PBEsol gives Rh2 Sc1 Ti1 (P4/mmm) a ΔHf of -0.9 eV per atom.
r2SCAN gives Ga1 Si1 Ta6 (P-6m2) a reflectance R at λ = 589 nm of 57.13 %, a 589 nm refractive index of 3.645, a 193 nm refractive index of 1.858 and a k at 193 nm of 2.527.
HISS predicts that C8H16N2O8S2 (P-1) (-1% [001] uniaxial strain) has a calculated bandgap energy of 5.5 eV.
r2SCAN predicts that Ba2 Cu1 Pt3 Sn4 (P-4m2) (P = 1.5 GPa) has a N(E) within ~0.2 eV of EF of 0.469 states/eV per atom.
GW (G0W0@PBE) predicts that Ge3 O8 Sn1 (C2/m) (+2% [100] uniaxial strain, lateral dimensions fixed) has a calculated direct band gap of 2.897 eV.
r2SCAN+rVV10 gives Ag1 Cr1 P2 S6 (P2/c) (+2.4% [001] uniaxial strain) (remark: not the ground state) a volume of 21 Å^3/atom. Experiment gives unstrained Ag1 Cr1 P2 S6 (P2/c) a volume of 20.25 Å³/atom (293 K, diffraction).
PBEsol gives Au1 Ni8 Pd1 Sn2 (P3m1) a ΔHf of -0.1 eV per atom.
LDA gives B4 C4 Ca1 Sr1 (P4/mcc) (remark: doubtful: it includes the strain energy of another functional's geometry) a relative energy vs. I422 ordering of -1.414 meV/atom.
MS1 predicts that Cl1 In1 Se1 (Pmmn) has a median optical excitation energy of 5.522 eV.
PET-MAD-S 1.6+D3(BJ) (machine-learned potential) predicts that SrMg3PbN4 (P1) (Cm order with 46% unlike pairs) has a volume of 15 Å^3/atom.
optB86b-vdW+SOC gives Ag1 Au1 Ti1 (I4mm) (lattice parameters set to ScAuAg values) a calculated bandgap energy of 0.0 eV.
PBEsol predicts that LaSc3As4 (Cmmm) has a volume of 22 Å^3/atom.
PBEsol predicts that C1 Cr1 Ga1 V1 (P63mc) has a N(E) within ~0.4 eV of EF of 0.746 states/eV per atom.
LDA gives Zr3TiSb4 (P-3m1) (remark: doubtful: it includes the strain energy of another functional's geometry) a ΔHf of -0.7 eV per atom.
Stillinger-Weber (force field) gives Hg3 Se4 Te2 Zn3 (P3m1) (biaxial ε∥ = +3%, (0001) plane) a strain energy per atom of 13.52 meV/atom and an average of the two in-plane principal stresses (tension taken as positive) of 2.622 GPa.
LDA predicts that Al2 Co1 Rh1 (Fm-3m) has a calculated bandgap energy of 0.0 eV.
PBEsol gives Au1 Cu2 Ni3 Sn2 (Amm2) (+3% [001] uniaxial strain, lateral dimensions fixed) a N(E) within ~0.2 eV of EF of 0.573 states/eV per atom, a strain energy per atom of 6.753 meV/atom and a tension-positive uniaxial stress of 5.361 GPa.
HSE06 predicts that Cu9 Ni3 Pt1 Zn2 (Cm) (remark: doubtful: it includes the strain energy of another functional's geometry) has a ΔHf of 0.0 eV per atom.
rVV10 predicts that C10H10Br6IN2P (C2/m) has a calculated direct band gap of 0.251 eV.
SCAN+rVV10 gives gamma-TiAl (P4/mmm) a volume of 16 Å^3/atom.
HISS gives Co1 Hf4 Ni3 Si4 (Pmm2) a calculated bandgap energy of 0.0 eV.
r2SCAN predicts that Ag2 Hf1 Rb2 Te4 (C2/m) has a ΔHf of -0.9 eV per atom.
rMS-RPBEl predicts that Co1 Mn5 (Pmmm) (remark: doubtful: it includes the strain energy of another functional's geometry) has a ΔHf of 0.2 eV per atom.
AM05 predicts that Co3Al2Se6 (R3) has a total magnetic moment per atom of 0.7 μB/atom.